β-NaS, initialized in the P63/mmc phase by PET-OMat-S (machine-learned potential) → volume per atom 23 Å^3/atom [experimental value: NaS (R-3m): volume = 26.23 Å³/atom (diffraction)]
Li2AuSb (F-43m) by PBEsol → volume per atom 17 Å^3/atom [experimental value: volume = 16.71 Å³/atom (diffraction)]
B2 NbRu by LDA → volume per atom 15 Å^3/atom [experimental value: volume = 16.14 Å³/atom (diffraction)]
MnFePtNi9 (Amm2), +2.4% biaxial strain in the (001) plane by PBEsol → volume per atom 11 Å^3/atom
rutile GeO2 (P42/mnm) by PBE → volume per atom 10 Å^3/atom [experimental value: volume = 9.23 Å³/atom (diffraction)]
ScTaO4 (Cmc21), -1.2% [100] uniaxial strain by PBE → volume per atom 13 Å^3/atom
RuNiGeSi (P4mm) by MACE-MPA-0 (machine-learned potential) → volume per atom 13 Å^3/atom
ordered MgSn0.5Si0.5N2 (I-4), -1.5% isotropic strain within the (100) plane by MACE-MPA-0+D3(BJ) (machine-learned potential) → volume per atom 12 Å^3/atom
Mo4S7Se (Pm), +0.75% uniaxial strain along [010] by GFN1-xTB (tight binding) (remark: doubtful: it relaxed to a cell whose proportions differ from the given one's by over 8%) → volume per atom 18 Å^3/atom
AgCu2In (F-43m) by PET-MAD-S 1.6 (machine-learned potential) → volume per atom 15 Å^3/atom
In2Ga4AlAs7 (Imm2) by PET-OMat-S+D3(BJ) (machine-learned potential) → volume per atom 24 Å^3/atom
GaAlNAs (P3m1) by PBEsol → volume per atom 16 Å^3/atom
Sn3S5Se (Cm) by PET-OMat-S+D3(BJ) (machine-learned potential) → volume per atom 23 Å^3/atom
In2GaAs3 (P63mc) by PET-OMat-S (machine-learned potential) → volume per atom 28 Å^3/atom
TiP (Fm-3m) by PET-OMAD-S (machine-learned potential) → volume per atom 15 Å^3/atom
YTaO4 (P-4m2), at 4.5 GPa by PBEsol → volume per atom 11 Å^3/atom [experimental value: YTaO4 (P2/c) at ambient pressure: volume = 12.21 Å³/atom (diffraction)]